compound, space group, system, theory, remark, result, lab value
Ca₂Al₂Se₅, P3̄m1, "(0001) biaxial strain, ε = +1.5%", MACE-MPA-0+D3(BJ) (machine-learned potential), without LO-TO splitting, top zone-centre optical mode 437 cm⁻¹, -
MgCd2BeSe4, Pm, -, DFT-PBEsol, -, CBM effective mass 0.13 m_e, -
Ga3AlN3As, Cm, -, r²SCAN+D3(BJ)-ATM, -, DOS within ~0.2 eV of E_F 0.032 states/eV per atom, -
MoSnS₂Te₂, C2, -, DFT-PBEsol, doubtful: it relaxed to a cell whose proportions differ from the given one's by over 8%; without LO-TO splitting, top zone-centre optical mode 464 cm⁻¹, -
HfSe₂ (hafnium diselenide), R3̄m, under an applied pressure of 0.5 GPa, rev-vdW-DF2, doubtful: two programs disagree under rev-vdW-DF2, computed bandgap energy 0.19 eV, "HfSe2 (1T octahedral layered, P-3m1) at ambient pressure: band gap 1.13 eV"
Ta₄Pt, Fmmm, -, DFT (LDA), -, DOS within ~0.2 eV of E_F 1.067 states/eV per atom, -
InAl₂Sb₃, I4̄m2, -, DFT-HSE06, -, computed minimum vertical band gap 1.495 eV, -
TiTaSi₃C₅, P3m1, -, DFT-r2SCAN, -, frequency of the lowest Γ-point optical mode (negative values denote imaginary frequencies) 64.54 cm⁻¹, -